Computed values

Crystal  Space group  System  Method  Remark  Result  measured
anorpiment (As2S3)  P-1  at 2 GPa  mTASK  -  threshold energy for strong absorption (10 per micrometer) 3.387 eV; R at 589 nm 20.90 %; refractive index n (λ = 589 nm) 2.684; extinction coefficient k at 589 nm 0.000; refractive index n (λ = 193 nm) 2.448; extinction coefficient k at 193 nm 1.727  As2S3 (amorphous) at ambient pressure: refractive index 2.4 (at 2000 nm)
CaIn2Sb  P4/mmm  at 3 GPa  r2SCAN+rVV10+SOC  doubtful  Fermi velocity averaged over the Fermi surface 8.303 10⁵ m/s  -
Ga2NdSb  P4/mmm, No. 123  -  DFT-PBEsol  -  magnetic moment 0.84 μB/atom  -
Ba2UCdO6  Fm-3m  -  hybrid DFT (HSE06)  -  calculated lowest direct bandgap 3.753 eV  -
Sn2MoTiS8  P2/m, No. 10  -  rev-vdW-DF2  -  formation enthalpy -0.73 eV atom⁻¹  -
Ag4Hg2Si2SeSTe6  P1  -  MACE-MPA-0 (machine-learned potential)  -  wavenumber of the lowest-lying optical phonon at the Brillouin zone centre (negative if imaginary) 22.98 cm⁻¹  -
C2H8FN4O4P  Cc, No. 9  at 1.5 GPa  PET-MAD-S 1.6+D3(BJ) (machine-learned potential)  -  mean atomic volume 8.5 Å^3/atom  C2H8FN4O4P (Cc) at ambient pressure: volume 9.40 Å³/atom (120 K, diffraction)
C10H18Br2N4S2Sn  P-1, No. 2  at 3 GPa  HSE06+BSE  -  lowest direct exciton binding energy 0.936 eV; optical gap (lowest bright exciton) 3.691 eV; refractive index at 589 nm including excitonic effects 2.163  -
Al3CuP2S2  P-4m2, No. 115  -  MACE-MPA-0 (machine-learned potential)  -  elastic constant C44 45.01 GPa; polycrystalline Poisson's ratio ν (Hill average) 0.322; polycrystalline longitudinal sound velocity 6.741 km s⁻¹; shear sound speed (polycrystalline) 3.454 km s⁻¹; θ_D from elastic constants 425.4 K  -
CuUAs2  P4/nmm, No. 129  -  LDA+SOC  -  density of electronic states g(E) within roughly 0.2 eV on either side of the Fermi level 1.624 states/eV per atom; highest spin moment of any atom 1.383 μB; largest single-atom μ_orb (magnitude) 2.116 μB  -
CuAg2Co  P4/mmm, No. 123  -  hybrid DFT (HSE06)  -  calculated band gap E_g 0.00 eV  -
Pd8PtLi3  R-3m, No. 166  -  hybrid DFT (HSE06)  -  density of electronic states g(E) within roughly 0.4 eV on either side of the Fermi level 0.431 states/eV per atom  -
Sr3Sb2P  P-62m  -  DFT (r2SCAN)  -  formation enthalpy -1.18 eV atom⁻¹  -
AlNiCoNb  F-43m, No. 216  -  DFT-PBEsol  -  bulk modulus 204 GPa  -
Pd5Ag3  C2/m, No. 12  C2/m order with 54% unlike pairs  DFT-PBEsol  -  mean atomic volume 15.3 Å^3/atom  -
NiMnCsCl6  P312, No. 149  -  MACE-MPA-0 (machine-learned potential)  -  formation enthalpy -1.22 eV atom⁻¹  -
Ru12YB6  R-3m, No. 166  -  OFR2  -  calculated band gap E_g 0.00 eV  -
Mo2CoSi2  C2/m, No. 12  -  TM  doubtful: it includes the strain energy of another functional's geometry  formation enthalpy -0.45 eV atom⁻¹  -
YSc2Ge4  Immm  -  DFT-PBEsol  -  bulk modulus 87 GPa  -
C3H9ClSi  P21/m, No. 11  at 1.5 GPa  PET-OMat-S+D3(BJ) (machine-learned potential)  -  mean atomic volume 9.5 Å^3/atom  C3H9ClSi (P21/m) at ambient pressure: volume 11.72 Å³/atom (157 K, diffraction)
LiICl2  P63/mmc, No. 194  at 0.5 GPa  DFT (r2SCAN)  -  threshold energy for strong absorption (10 per micrometer) 3.545 eV; R at 589 nm 14.54 %; refractive index n (λ = 589 nm) 2.232; extinction coefficient k at 589 nm 0.036; refractive index n (λ = 193 nm) 1.536; extinction coefficient k at 193 nm 0.508  -
brookite TiO2  Pbca  -  DFT (r2SCAN)  -  reciprocal of the direction-averaged inverse hole effective mass 1.503 m0  TiO2 (anatase, I41/amd): hole mass 0.8 m_e (298 K)
Fe3ScCa2O8  Cm, No. 8  -  DFT-PBEsol  doubtful  mean atomic volume 10.5 Å^3/atom  -
C26H12Se8  P-1, No. 2  -  HSE06+D3(BJ)  -  electron band mass 3.03 m0  -
GaFeU  P-62m, No. 189  -  AM05  -  magnetic moment 0.07 μB/atom  -
MnAu3Ga  P21/m  -  hybrid DFT (HSE06)  -  calculated band gap E_g 0.00 eV  -
Al4In3P4As3  R3m, No. 160  -  DFT (r2SCAN)  -  electron band mass 0.36 m0  -
Al2Ga4InSb7  R3m, No. 160  -4.5% biaxial strain in the (0001) plane  DFT (r2SCAN)  -  mean atomic volume 28.0 Å^3/atom  -
Ti2GaN  P63/mmc  +1.5% uniaxial strain along [0001]  DFT (r2SCAN)  -  mean atomic volume 13.0 Å^3/atom  -
Ba2GeO4  Ama2, No. 40  -  MACE-MPA-0 (machine-learned potential)  -  arithmetic mean of the Voigt and Reuss shear moduli 26.82 GPa; modulus of elasticity (Hill average) 70.21 GPa; polycrystalline Poisson's ratio ν (Hill average) 0.309; polycrystalline longitudinal sound velocity 4.316 km s⁻¹; shear sound speed (polycrystalline) 2.270 km s⁻¹; θ_D from elastic constants 284.5 K  -
HgAg2GeS2Se2  Fmm2, No. 42  -  SevenNet-0 (machine-learned potential)  -  formation enthalpy -0.22 eV atom⁻¹  -
YKCs2Br6  Fm-3m, No. 225  -  AM05  -  calculated band gap E_g 4.28 eV  -